Simulation summary

* ZnIn2SnN4 [No. 121]: r2SCAN formation energy per atom -0.07 eV atom⁻¹
* Sc2Zr3N4 [Immm]: r2SCAN mass per unit volume 5.89 g/cm3, energy above the lowest-energy combination of other phases 48 meV per atom, cohesive energy 6.76 eV atom⁻¹, density of states at the Fermi level 0.25 per eV per atom
* SrAu2SnS4 [C2221], (011) surface: r2SCAN E_surf 0.21 J m⁻²
* Pr3Pd4Ge4 [Immm]: r2SCAN cell volume per atom 20.1 Å3/atom
* Sc2SiTe [No. 141]: r²SCAN+rVV10 mass per unit volume 4.44 g/cm3, energy above the lowest-energy combination of other phases 104 meV per atom, cohesive energy 4.97 eV atom⁻¹, density of states at the Fermi level 0.16 per eV per atom
* SrZn [No. 62]: r2SCAN mass per unit volume 4.04 g/cm3, energy above the lowest-energy combination of other phases -12 meV per atom, cohesive energy 1.83 eV atom⁻¹
* Cu3AsTe4 [No. 8]: r²SCAN+rVV10 magnetic moment per atom 0.00 Bohr magnetons per atom
* CaMo6S8 [R-3], (01-12) surface: r2SCAN vacuum work function 5.17 eV
* B20 nickel monosilicide: r²SCAN, with the LDA for the positron bulk positron lifetime 101 ps
* MgZn4S5 [P3m1]: r2SCAN shear modulus of elasticity 31 GPa, elastic modulus 81 GPa
* W2Ga5 [No. 127]: r2SCAN shear modulus of elasticity 76 GPa, elastic modulus 197 GPa
* Ag2ZnGeS4 [No. 121]: r²SCAN+rVV10 magnetic moment per atom 0.00 Bohr magnetons per atom
* AgMg2GaS4 [Pmn21], elements: metals: r2SCAN ΔE for the lowest-energy site swap of two unlike atoms 0.43 eV
* (001) KCu3Sb2 surface [No. 12]: r2SCAN vacuum work function 2.49 eV
* Cr3RhN [Pm-3m], (111) surface: PBEsol vacuum work function 5.09 eV
* ZrSnSe3 [Pnma]: HSE06+D3 calculated band gap 0.97 eV [expt.: band gap = 1.07 eV (orthorhombic needle-like phase, powder, diffuse reflectance)]
* (20-1) Ti8CN3 surface [No. 12]: r2SCAN (remark: on (20−1), with the saddle 0.71 eV below the gas) r2SCAN activation energy for NH3 dissociation from the gas phase 0.00 eV
* Ag2CdSnSe2S2 [No. 7], carriers: holes: HSE06 with spin-orbit coupling where it matters, averaged at 300 K, over all directions ⟨mh*⟩ (HSE06) 1.00 m₀
* Heusler Ni2HfAl [Fm-3m]: PBEsol calculated band gap 0.00 eV [expt.: band gap = 0 eV (a metal, no gap)]
* AlSiTe3 [No. 162]: r²SCAN+rVV10 shear modulus of elasticity 18 GPa, elastic modulus 45 GPa
* La24In7GaO48 [Cm]: r²SCANh formation energy per atom -3.25 eV atom⁻¹
* (010) Bi3AlTa12O36 surface [No. 8]: r2SCAN (remark: may be polar) E_surf 1.35 J m⁻²
* MgPdIn [No. 216]: r²SCAN+rVV10 mass per unit volume 6.53 g/cm3, energy above the lowest-energy combination of other phases 70 meV per atom, cohesive energy 3.43 eV atom⁻¹, density of states at the Fermi level 0.43 per eV per atom
* (130) NdMg5Ni surface [No. 63], NM calculation: PBEsol vacuum work function 3.49 eV